DFT results

r²SCAN+rVV10 predicts that Cu2RuBr6 in R-3 has a computed band gap of 0.00 eV. r²SCAN+SOC predicts that ZnLaPt in P4/nmm has a computed band gap of 0.00 eV. HSE06 gives CsRbK2Au2Sb2 in Pm (-0.5% biaxial strain in the (001) plane) a computed band gap of 1.58 eV. r2SCAN predicts that Hf3Si2 in P4/mbm (-2% biaxial strain in the (110) plane) has a computed band gap of 0.00 eV. PBEsol predicts that PtAg2CuAl4 in P3m1 has a computed band gap of 0.00 eV. DD-RSH-CAM gives MgGeAsP in I212121 a computed band gap of 1.99 eV. HSE06 predicts that In3Sn in Pm-3m has a computed band gap of 0.00 eV. In the lab, In3Sn (I4/mmm) shows a band gap of 0 eV (a metal, no gap). HSE06 gives Al4SiGe3P4 in Cm a computed band gap of 1.32 eV. HSE06 gives Y2Mn2CoNiGe4 in C222 (remark: doubtful: the cell isn't fully relaxed) a computed band gap of 0.00 eV. HISS gives HfS2Br2 in P-1 a computed band gap of 2.97 eV. BEEF-vdW gives Al4ZrTiO10 in Amm2 a computed band gap of 3.17 eV. HSE06+D3(BJ) predicts that InTe in R-3m (-2.4% biaxial strain in the (0001) plane, other dimensions held) has a computed band gap of 1.03 eV. Experimentally, unstrained InTe (I4/mcm) has a band gap of 0.22 eV (polycrystal, optical absorption). r2SCAN gives FeRhCoSi in F-43m (uniaxial ε_[001] = +2%, ε_⊥ = 0) a computed band gap of 0.00 eV. CAM-B3LYP predicts that BaMgTe2 in P4/mmm has a computed band gap of 2.63 eV. r2SCAN gives trimolybdenum phosphide (Mo3P) in Pm-3n a computed band gap of 0.00 eV. When Mo3P (I-42m) is measured, the band gap is 0 eV (a metal, no gap). HISS+SOC predicts that WMoSi in Pmmn has a computed band gap of 0.00 eV. HSE06 predicts that M'-type lutetium tantalate ((100) in-plane biaxial strain of -2.4%) has a computed band gap of 5.66 eV. HSE06 gives orthorhombic WSnO4 ((001) in-plane biaxial strain of +1%) (remark: doubtful: two programs disagree under PBEsol) a computed band gap of 2.46 eV. As measured, unstrained WSnO4 (α (orthorhombic), Pnna) has a band gap of 1.7 eV (indirect, approximate). GW (G₀W₀@r²SCAN) predicts that CaBeZn2O4 in I-42m has a computed band gap of 4.23 eV. r2SCAN gives Ca3Cd2Al in P4/mmm a computed band gap of 0.00 eV. SCAN predicts that Al2Ga2P2AsSb in Pmm2 has a computed band gap of 0.73 eV. r²SCAN+D3(BJ) gives InAlGa2P3As in Pm a computed band gap of 1.51 eV. HSE06 predicts that silicon dioxide (SiO2) in Pnma has a computed band gap of 7.48 eV. In experiments on SiO2 (quartz, P3121), the band gap is 9.0 eV (approximate). HSE06 gives FeCo2Ga in Fm-3m ((001) in-plane biaxial strain of +2.4%) a computed band gap of 0.00 eV. As measured, unstrained FeCo2Ga (Fm-3m) has a band gap of 0 eV (metallic, no gap).